Ge3Si3N8 (space group P-6), +2.4% biaxial strain in the (0001) plane by DFT (PBE) => V/N 12.1 Å³ per atom
rhombohedral K₅CuSb₂ (space group R-3m, rhombohedral), biaxial ε_∥ = -2.4%, (0001) plane by DFT (PBEsol) => V/N 33.4 Å³ per atom
In8P3As5 (space group P2) by MACE-MPA-0+D3(BJ) (machine-learned potential) => V/N 27.6 Å³ per atom
1T-TaSe₂, biaxial ε_∥ = -2%, (0001) plane by rev-vdW-DF2 => V/N 21.2 Å³ per atom [observed: unstrained TaSe2 (P63/mmc): volume = 21.58 Å³/atom (diffraction)]
MgSb (space group Pbca) by PET-OMat-S (machine-learned potential) => V/N 29.0 Å³ per atom
trirutile CoTa₂O₆ by SevenNet-0 (machine-learned potential) => V/N 11.8 Å³ per atom [observed: volume = 11.43 Å³/atom (diffraction)]
Al2SeS (space group Pmn21) by PET-MAD-S 1.6 (machine-learned potential) => V/N 24.7 Å³ per atom
Cd2SSe (space group R-3m) by DFT (PBE) => V/N 22.2 Å³ per atom
omega-phase Ti by EAM (force field) => V/N 18.1 Å³ per atom [observed: Ti (P63/mmc): volume = 17.64 Å³/atom (diffraction)]
hexagonal BaS (space group P6₃/mmc, hexagonal) by PBE+D3 => V/N 32.9 Å³ per atom [observed: BaS (Fm-3m): volume = 32.58 Å³/atom (diffraction)]
monoclinic HfWO₅ (space group Pm, monoclinic), biaxial ε_∥ = +1.5%, (100) plane by MACE-MPA-0 (machine-learned potential) => V/N 14.9 Å³ per atom
hexagonal MoGe (space group P6/mmm, hexagonal) by AM05 => V/N 17.7 Å³ per atom
HgIn (space group R-3m) by MACE-MPA-0 (machine-learned potential) => V/N 27.1 Å³ per atom [observed: volume = 24.25 Å³/atom (diffraction)]
rhombohedral Si₂CGe (space group R3m, rhombohedral) by DFT-LDA => V/N 14.4 Å³ per atom
B1 RbCl by r2SCAN meta-GGA => V/N 36.2 Å³ per atom [observed: volume = 35.63 Å³/atom (diffraction)]
rhombohedral Ti₃WCo₈ (space group R3m, rhombohedral) by SevenNet-l3i5 (machine-learned potential) => V/N 12.2 Å³ per atom
RuCo3Si4 (space group R3), +4.5% biaxial strain in the (10-10) plane by DFT (PBEsol) => V/N 11.9 Å³ per atom
trigonal AlBSb₂ (space group P3m1, trigonal) by r2SCAN+rVV10 => V/N 23.5 Å³ per atom
LaYGeI2 (space group R3m) by PET-OMAD-S+D3(BJ) (machine-learned potential) => V/N 31.4 Å³ per atom
orthorhombic Ta₂O₅ (space group Cmmm, orthorhombic), biaxial ε_∥ = -1%, (100) plane by DFT (PBE) => V/N 14.0 Å³ per atom [observed: unstrained Ta2O5 (Pmmm): volume = 12.73 Å³/atom (diffraction)]
CuGaS2 (space group P3m1), -2% biaxial strain in the (0001) plane by PBE+D3 => V/N 18.6 Å³ per atom [observed: unstrained CuGaS2 (I-42d): volume = 18.75 Å³/atom (diffraction)]
monoclinic WGeSiO₆ (space group P2, monoclinic), uniaxial [001] strain of +1.5% by DFT (PBE) => V/N 16.5 Å³ per atom
hexagonal SnO₂ (space group P6₂22, hexagonal) by DFT (PBE) => V/N 23.2 Å³ per atom [observed: SnO2 (P42/mnm): volume = 11.92 Å³/atom (diffraction)]
tetragonal WTa₂ (space group I4/mmm, tetragonal) by DFT (PBE) => V/N 17.4 Å³ per atom